crystal & symmetry & case & method & remark & result & experiment \\
\hline
RhAu$_5$ & C2/m, #12 & - & PET-OMat-S (machine-learned potential) & - & shear modulus (VRH average) 21.18 GPa; modulus of elasticity (Hill average) 60.60 GPa; Poisson's ratio ν$_H$ in the Hill approximation 0.431; aggregate compressional wave velocity V$_P$ 3.160 km/s; transverse sound velocity v$_t$ of the polycrystalline aggregate 1.102 km/s; θ$_D$^el 144.3 K & - \\
C$_8$H$_{26}$Al$_2$N$_4$ & P-1, #2 & (001) biaxial strain, ε = -1% & r²SCAN+D3(BJ)-ATM & - & volume 8 Å^3/atom & - \\
HfFePd$_6$ & P4/mmm, #123 & - & PET-OMat-S (machine-learned potential) & not the ground state & shear modulus (VRH average) 74.56 GPa; modulus of elasticity (Hill average) 194.7 GPa; second-order elastic constant C$_{11}$ 235.5 GPa; second-order elastic constant C$_{12}$ 136.1 GPa; second-order elastic constant C$_{13}$ 133.5 GPa; second-order elastic constant C$_{33}$ 225.3 GPa & - \\
VNi$_7$ & Fm-3m, #225 & (001) biaxial strain, ε = +3% & PET-OMat-S (machine-learned potential) & - & volume 11 Å^3/atom & - \\
Hf2Ti2BiSb & I4mm & - & PET-MAD-S 1.6 (machine-learned potential) & without LO-TO splitting & highest phonon wavenumber at q = 0 (without LO–TO splitting) 295 cm^-1 & - \\
K2Au & P6/mmm & - & PET-OMAD-S (machine-learned potential) & - & second-order elastic constant C$_{44}$ 8.10 GPa; Poisson's ratio ν$_H$ in the Hill approximation 0.319 & - \\
Pb$_3$MgSe$_4$ & R-3m, #166 & - & GFN1-xTB (tight binding) & - & second-order elastic constant C$_{44}$ 50.67 GPa; Poisson's ratio ν$_H$ in the Hill approximation 0.329; aggregate compressional wave velocity V$_P$ 3.880 km/s; transverse sound velocity v$_t$ of the polycrystalline aggregate 1.957 km/s; θ$_D$^el 225.0 K & - \\
CaCuF6 & C2/m & - & WC & doubtful: the run may have ended in a false, metastable or unconverged electronic or spin state & net magnetization 0.0 μ_B/atom & - \\
GeTeSe & P-3m1 & - & LDA & doubtful: it includes the strain energy of another functional's geometry & ΔE$_f$ 0.0 eV atom⁻¹ & - \\
RhCo2Ni8 & C2/m & -2.4% biaxial strain in the (010) plane, other dimensions held & PBEsol & doubtful & total energy per atom referenced to zero strain 21.96 meV atom⁻¹ & - \\
Nb$_3$S$_4$Se$_2$ & P3m1, #156 & at the lattice parameters of Re$_3$S$_4$Se$_2$ & LDA & - & density of electronic states g(E) within roughly 0.2 eV on either side of the Fermi level 0.895 states/eV per atom & - \\
HfSi2O6 & C222 & - & r2SCAN & - & calculated minimum direct energy gap 5.773 eV & - \\
Sb2S3 & - & sheet, +1.6% uniaxial strain along a shortest lattice vector, other dimensions held & r2SCAN & - & ⟨d$_{NN}$⟩ 2.490 Å; geometric thickness (center to center of the outermost atoms) 4.712 Å; shortest S–X distance (X in the first shell) 2.422 Å; longest S bond length in the first coordination shell 2.665 Å & - \\
Sc$_2$Zn & I4/mmm, #139 & - & PBEsol & - & second-order elastic constant C$_{13}$ 55.89 GPa; second-order elastic constant C$_{33}$ 96.09 GPa; second-order elastic constant C$_{44}$ 61.74 GPa; Poisson's ratio ν$_H$ in the Hill approximation 0.252; aggregate compressional wave velocity V$_P$ 5.410 km/s; transverse sound velocity v$_t$ of the polycrystalline aggregate 3.117 km/s & - \\
ZrTe & P-6m2 & +1.2% uniaxial strain along [11-20] & r²SCAN-L & - & volume 24 Å^3/atom & unstrained ZrTe (P-6m2): volume 23.63 Å³/atom (diffraction) \\
GdCr$_4$C$_4$ & I4/m, #87 & - & SevenNet-0 (machine-learned potential) & - & second-order elastic constant C$_{44}$ 74.72 GPa; Poisson's ratio ν$_H$ in the Hill approximation 0.330; aggregate compressional wave velocity V$_P$ 5.843 km/s; transverse sound velocity v$_t$ of the polycrystalline aggregate 2.945 km/s; θ$_D$^el 444.8 K & - \\
ordered MgCu$_2$Si$_{0.5}$Ge$_{0.5}$S$_3$Se & Cm, #8 & at 10 gigapascals & WC & - & electron effective mass m* 0.29 m0 & - \\
ZrPd$_3$ & Pm-3m, #221 & - & r2SCAN & - & volume 16 Å^3/atom & ZrPd3 (P63/mmc): volume 15.74 Å³/atom (diffraction) \\
WSSe & P3m1, #156 & (0001) in-plane biaxial strain of +1.5%, no out-of-plane cell relaxation & GFN1-xTB (tight binding) & doubtful: it relaxed to a cell whose proportions differ from the given one's by over 8% & electron effective mass m* 0.55 m0 & - \\
UPdSn & P63/mmc & - & r2SCAN & - & net magnetization 1.0 μ_B/atom & - \\
coesite (SiO$_2$) & C2/c, #15 & (010) biaxial strain, ε = -1.6% & GW (G0W0 from r²SCAN) & - & calculated band-gap energy 9.1 eV & unstrained SiO2 (phase not stated): band gap 9.0 eV (indirect) \\
NbW$_3$Se$_7$Te & P3m1, #156 & - & HSE12 & - & density of electronic states g(E) within roughly 0.4 eV on either side of the Fermi level 0.187 states/eV per atom & - \\
Nb$_6$MoPd & Cmmm, #65 & - & vdW-DF-cx & - & density of electronic states g(E) within roughly 0.4 eV on either side of the Fermi level 0.857 states/eV per atom & - \\
InGa$_3$N$_3$Sb & Cm, #8 & (001) biaxial strain, ε = +2.4% & r2SCAN & - & lattice parameter a 15.45 Å; b lattice parameter 3.491 Å; cell length c 6.233 Å; theoretical density 5.309 g cm⁻³; ⟨d$_{NN}$⟩ 2.028 Å; shortest In–X distance (X in the first shell) 2.163 Å & - \\
Cu$_2$Se$_3$ & R-3m, #166 & at the lattice parameters of Cu$_2$Te$_3$ & r2SCAN & - & density of electronic states g(E) within roughly 0.2 eV on either side of the Fermi level 0.563 states/eV per atom & - \\
PdNiSb$_4$ & P4/mmm, #123 & - & r2SCAN & - & volume 23 Å^3/atom & - \\
YS2 & P21/c & - & r²SCAN+SOC & - & calculated band-gap energy 0.5 eV & - \\
Sr$_2$CrTaO$_6$ & P4/mbm, #127 & - & LAK & not the ground state; doubtful: it includes the strain energy of another functional's geometry & ΔE$_f$ -3.2 eV atom⁻¹ & - \\
9R-BaRuO$_3$ & - & - & r2SCAN & - & volume 14 Å^3/atom & volume 13.78 Å³/atom (diffraction) \\
K$_2$Au$_2$HfTe$_4$ & C222, #21 & - & TASK & doubtful & electron effective mass m* 0.37 m0 & - \\
CaRhF$_6$ & R-3, #148 & - & PBEsol & - & theoretical density 3.453 g cm⁻³; ⟨d$_{NN}$⟩ 1.956 Å; cell length c 14.43 Å; ⟨d$_{NN}$⟩ (Ca site, 6-fold coordination) 2.246 Å & - \\
CdAl2B6 & P6/mmm & - & PBEsol & - & density of electronic states g(E) within roughly 0.2 eV on either side of the Fermi level 0.104 states/eV per atom & - \\